| Compound | Symmetry | System | observed | Theory | Shear modulus of elasticity [GPa] | Modulus of elasticity [GPa] |
|---|---|---|---|---|---|---|
| Ti5Sr5O13 | P-1, no. 2 | - | - | r2SCAN | 78 | 198 |
| FeOBr | Pmmn, no. 59 | - | - | r2SCAN+U+rVV10 | 27 | 67 |
| ZnNiTh2Ge2 | Pmm2, no. 25 | - | - | r2SCAN | 64 | 163 |
| D019 Ti3In | P63/mmc | - | - | r2SCAN | 49 | 130 |
| pilsenite (Bi4Te3) | R-3m, no. 166 | - | - | LDA | 26 | 64 |
| Sr3Zr2O7 | I4/mmm | - | - | r2SCAN | 80 | 202 |
| Zr5S2 | C2/c, no. 15 | - | - | r2SCAN | 46 | 124 |
| orthorhombic WSnO4 | - | - | - | r2SCAN | 44 | 111 |
| NbLaGe3 | P63/mmc, no. 194 | - | - | r2SCAN | 68 | 168 |
| FeHfSb | Pnma, no. 62 | - | - | r2SCAN | 56 | 146 |
| coesite (SiO2) | - | - | shear modulus 60.2 GPa (polycrystal), Young's modulus 157.06 GPa (coesite, 298 K, isotropic aggregate average from single-crystal elastic constants) | r2SCAN | 62 | 156 |
| MnNbP | Pnma, no. 62 | - | - | r2SCAN | 119 | 294 |
| AgZr2Mg | P4mm, no. 99 | - | - | r2SCAN | 37 | 97 |
| AgYTe2 | P-421m, no. 113 | - | - | r2SCAN+rVV10 | 23 | 59 |
| Cu2La4O | I4/mmm, no. 139 | - | - | r2SCAN | 23 | 60 |
| AlFe3Sc2 | P63/mmc, no. 194 | - | - | r2SCAN | 67 | 166 |
| AlZnAg6 | P-6m2, no. 187 | - | - | r2SCAN | 24 | 66 |
| GaMg | I41/a, no. 88 | - | - | r2SCAN | 23 | 61 |
| Ga2Sr3O6 | P-1, no. 2 | - | - | r2SCAN | 32 | 82 |
| LaTi2Pd2 | C2/m | - | - | r2SCAN | 11 | 33 |
| W2Si | I4/mcm, no. 140 | - | - | r2SCAN | 147 | 378 |
| Sc2MnNiO6 | R3, no. 146 | - | - | r2SCAN+U | 91 | 237 |
| Ir2CaSi2 | I4/mmm, no. 139 | NSP calculation | - | r2SCAN | 101 | 247 |
| Rb2AsS3 | C2/m, no. 12 | - | - | r2SCAN | 7 | 17 |
| BeZnTe2 | I-42d, no. 122 | - | - | r2SCAN+rVV10 | 33 | 83 |
| MgSO4 | Pnma, no. 62 | - | - | r2SCAN+rVV10 | 52 | 128 |
| Al2Ag3Ba | Cmcm, no. 63 | - | - | r2SCAN | 27.2 | 71 |
| Y3Ni6Al2 | Im-3m | - | - | r2SCAN | 56 | 144 |
| ζ-Mn2N | Pbcn, no. 60 | - | - | r2SCAN | 86 | 205 |
| NiCsO2 | C2/m, no. 12 | - | - | r2SCAN | 13 | 36 |
| HfCs2S3 | Cmcm, no. 63 | - | - | r2SCAN | 12 | 30 |
| Ag2La4O | I4/mmm, no. 139 | - | - | r2SCAN | 19 | 52 |